CsCl-type KH (Pm-3m) (+2.4% biaxial strain in the (001) plane) was studied in PET-OMat-S+D3(BJ) (machine-learned potential), where its volume equals 19.5 Å³ per atom. In experiments on unstrained KH (Fm-3m), the volume is 23.15 Å³/atom (diffraction).
FeGe2 (P42/mnm) was studied in DFT (r2SCAN) (remark: doubtful: the gap is so narrow that the bands may be inverted), where its orientationally averaged effective hole mass (harmonic average) equals 0.220 mₑ.
In3Ga2P5 (I-4m2) was studied in DFT (PBEsol), where its C13 equals 55.93 GPa, its C33 equals 109.1 GPa, its C44 equals 49.62 GPa, its Voigt-Reuss-Hill Poisson ratio ν_VRH equals 0.276, its Vickers hardness predicted by an empirical model equals 5.787 GPa and its longitudinal acoustic velocity (polycrystalline average) equals 5.206 km/s.
Within DFT (r2SCAN), MgYIr4 (F-43m) is found to have a mean density of states in a window of roughly ±0.2 eV centred on EF of 0.867 states/eV per atom.
In2AlGaP2Sb2 (Cm) was studied in DFT (PBEsol) (remark: doubtful: the gap is so narrow that the bands may be inverted), where its orientationally averaged effective hole mass (harmonic average) equals 0.082 mₑ.
NbTa3Si2 (Fmm2) was studied in DFT (r2SCAN), where its calculated VBM–CBM gap equals 0.00 eV.
Within r2SCAN+D3(BJ), La2Al3Ga (Pmm2) is found to have a calculated VBM–CBM gap of 0.00 eV.
Within hybrid DFT (HSE06), CsRbTe2 (Pmc2_1) (+2% biaxial strain in the (001) plane) is found to have a cell parameter a of 5.091 Å, a b-axis lattice constant of 6.328 Å, a c lattice constant of 11.26 Å, a crystallographic density Dx of 4.338 g/cm3, a mean nearest-neighbour (NN) spacing of 3.284 Å and a shortest Rb nearest-neighbour distance of 3.692 Å.
Within hybrid DFT (HSE06), In2GaP2As (Cm) is found to have an average electron effective mass of 0.08 mₑ.
Within vdW-DF3-opt1, Ir2CuPtAl4 (C222) is found to have a ΔHf of -0.79 eV/atom.
Ba2CuO2I (R-3m) was studied in PET-OMAD-S (machine-learned potential), where its bulk modulus B equals 41 GPa.
LaPdMgGa2 (F222) was studied in DFT (r2SCAN) (remark: without LO-TO splitting), where its maximum zone-center phonon frequency (no LO-TO splitting) equals 272 1/cm.
Within DFT (r2SCAN), Zr2VAl3 (R-3m) (-2.4% uniaxial strain along [0001]) is found to have an average transverse strain of 0.545 %.
CdHfN2 (R-3m) was studied in DFT (PBEsol), where its softest optical mode frequency at q = 0 (negative if unstable) equals 61.57 1/cm.
Within rVV10, Ge2As2Te5 (P-3m1) (-0.75% uniaxial strain along [11-20]) is found to have a volume of 29.0 Å³ per atom.
double perovskite Sr2AlTaO6 (at 8 GPa) was studied in hybrid DFT (HSE06), where its calculated lowest direct bandgap equals 5.267 eV.